Q: What does vdW-DF-cx give for a sheet of orthorhombic Sb2Se3 (Pnma) (1 layer) (remark: doubtful: it includes the strain energy of another functional's geometry)?
A: The enthalpy of formation is -0.13 eV per atom.

Task: estimate the LAK result for a (11-20) slab of RbSrCO₃F (~8 Å thick, outermost O replaced by Se).
Answer: VBM depth below vacuum 5.27 eV

Task: estimate the GGA-PBEsol result for a neutral lithium interstitial in LiAu₂ (No. 164) (+1.2% equibiaxial strain in (0001) ∥ cubic {111}, supercell size: 27 atoms).
Answer: largest atomic shift in the host crystal 0.229 Å

Task: estimate the LDA result for Fe substituting for W in TaWSSe3 (P3m1) (1 in 4).
Answer: density of electronic states g(E) within roughly 0.4 eV on either side of the Fermi level 0.528 states/eV per atom, degree of spin polarisation around E_F 15.51 %, total magnetization of the cell 1.8 μB and highest spin moment of any atom 1.736 μB

Q: What does HSE06@PBE give for zinc-blende AlSb(110) surface (4.4 Å thick layer)?
A: The calculated E_gap is 1.96 eV.
In experiments on bulk AlSb (F-43m), the band gap is 1.6 eV.

Task: estimate the optB88-vdW result for tungsten-site hafnium in WMoGe₂Si₂ (No. 38) (25% Hf doping).
Answer: density of electronic states g(E) within roughly 0.4 eV on either side of the Fermi level 0.258 states/eV per atom

Task: estimate the GGA-PBEsol result for the (100) surface of ZrO2 (P42/nmc) (9.1 Å film).
Answer: CBM depth below vacuum 2.28 eV
When ZrO2 (phase not stated) is measured, the electron affinity is 2.4 eV.

Task: estimate the r²SCAN result for the (010) surface of CaC2-II (C2/c) (6.1 Å film).
Answer: CBM depth below vacuum 2.93 eV

Q: What does LDA give for an ultrathin sheet of PtTe (No. 166) (4 layers thick)?
A: The electron work function is 4.77 eV.

Task: estimate the rigid-ion Morse (force field) result for the (001) face of periclase (MgO) (12.5 Å thick layer).
Answer: specific surface energy 1.11 J m⁻²
In experiments on it, the surface energy is 1.15 J/m² (single crystal, (001) face, 298 K, in air, cleavage).

Q: What does r²SCAN give for a neutral Ge-on-Si antisite (next to 1 C) in Ge2Si5C (I-4) (32-atom cell, from the pure elements)?
A: The E_f is 0.27 eV.

Q: What does GGA-PBE give for Cd₆Te₅Se (No. 8) (remark: doubtful: it includes the strain energy of another functional's geometry)?
A: The enthalpy of formation is -0.47 eV per atom.